DFT results

At the r2SCAN level, MgCN2 (space group R-3m) (+2% biaxial strain in the (0001) plane) shows a static permittivity of 9.
According to r2SCAN, Ca3AsBrCl2 (space group P4/mmm, #123) (in the unit cell of Ca3SbBrCl2) has a static permittivity of 15.
According to PBEsol, ullmannite-type IrSbSe has a static permittivity of 24.
According to PBEsol, Zr2SiGeO8 (space group I-4m2, #119) (+2% (110) biaxial strain, out-of-plane dimension fixed) has a static permittivity of 16.
At the PBEsol level, LuBiO2S (space group P3m1) shows a static permittivity of 28.
According to PBEsol, YScV2O8 (space group I-4) (-1.5% biaxial strain in the (001) plane) has a static permittivity of 20.
According to r2SCAN, GaSnAgF6 (space group P3, #143) ((0001) biaxial strain, ε = +1.5%) has a static permittivity of 28.
According to PBEsol, 3C-SiC (shear strain of +2.25% between the [110] and [001] directions) has a static permittivity of 10. As measured, unstrained SiC (3C, F-43m) has a static permittivity of 10.
According to r2SCAN, Ta2ScLaO8 (space group C2, #5) (-3% (100) biaxial strain, out-of-plane dimension fixed) has a static permittivity of 24.
At the AM05 level, Mg2SiO4 (space group Fd-3m, #227) shows a static permittivity of 8. As measured, Mg2SiO4 (Pnma) has a static permittivity of 6.22.
At the r2SCAN level, AgCaSbO4 (space group I-4, #82) (in the unit cell of CaAgAsO4) shows a static permittivity of 8.
At the r2SCAN level, wolframite-type MgMoO4 (space group P2/c) (-3.6% biaxial strain in the (001) plane, other dimensions held) shows a static permittivity of 14. In experiments on unstrained MgMoO4 (C2/m), the static permittivity is 7 (polycrystal, microwave measurement).
According to PBEsol, Al2B4N5P (space group R3, #146) has a static permittivity of 10.
At the PBEsol level, Ta2AlScO8 (space group P2/m, #10) shows a static permittivity of 61.
At the r2SCAN level, YGaAl3N5 (space group Imm2) (+1% biaxial strain in the (100) plane) shows a static permittivity of 10.
According to PBEsol, thortveitite-type Y2Si2O7 (+1.5% (100) biaxial strain, out-of-plane dimension fixed) has a static permittivity of 9.
At the r2SCAN level, MgLi2GeTe4 (space group I-4, #82) ((001) biaxial strain, ε = +2%) shows a static permittivity of 8.
According to PBEsol, Y3Ga2N5 (space group R3m, #160) (remark: doubtful) has a static permittivity of 14.
According to r2SCAN, TlPF6 (space group R-3m, #166) ((0001) biaxial strain, ε = +0.8%) has a static permittivity of 9.
According to r2SCAN+D4, RbLi2PS4 (space group I-42m, #121) has a static permittivity of 7.
At the PBEsol level, Zn3CdMgS5 (space group R3m, #160) ((0001) biaxial strain, ε = -2%) shows a static permittivity of 9.
According to r2SCAN, TiSrF6 (space group R-3, #148) has a static permittivity of 6.
At the r2SCAN level, anatase (TiO2) (under uniaxial strain of +0.75% in the [100] direction) shows a static permittivity of 50. In experiments on unstrained TiO2 (anatase, I41/amd), the static permittivity is 31 (298 K, at 1 MHz).
At the r2SCAN level, Zn2PBr (space group I-42d, #122) shows a static permittivity of 13.
At the PBEsol level, CaTlSbBr2Cl4 (space group C2) (+1.5% uniaxial strain along [001]) shows a static permittivity of 13.
According to r2SCAN, chalcopyrite SnMgP2 (under uniaxial strain of +1.2% in the [110] direction) has a static permittivity of 11.
According to PBEsol, MgCsAs (space group C2/m, #12) (remark: doubtful) has a static permittivity of 11.
According to r2SCAN, Cs3H2F (space group Immm, #71) ((001) biaxial strain, ε = +1.5%) has a static permittivity of 10.
At the r2SCAN level, IrRbNaKH6 (space group F-43m, #216) (remark: doubtful: two programs disagree under PBEsol) shows a static permittivity of 19.
According to r2SCAN+D3(BJ), rutile GeO2 has a static permittivity of 13. When it is measured, the static permittivity is 14.5 (single crystal, in the basal plane, infrared reflectance).
According to PBEsol, TlLi2AsI6 (space group R-3, #148) (under uniaxial strain of -1% in the [0001] direction) has a static permittivity of 17.
At the PBEsol level, RbK3Ge2As4 (space group Cm, #8) (under uniaxial strain of -2% in the [100] direction) (remark: doubtful) shows a static permittivity of 13.